Calculated properties

compound	symmetry	system	theory	theoretical minimum direct band gap [eV]	measured
MgCdTe₂(110) surface	Pmn2₁	d_slab = 11.9 Å	MS2	2.149	-
MgZnO₂(100) surface	P4/nmm	d_slab = 9.0 Å	HSE	2.425	MgZnO2 (alloy, P63mc): band gap 4.5 eV (film)
Sr₂Bi₂O₂Se₃(010) surface	C2/m	d_slab = 4.1 Å	HSE12	3.362	-
CuHg₂InSe₄(010) surface	Cm	d_slab = 6.3 Å	PBEsol+D3	0.753	-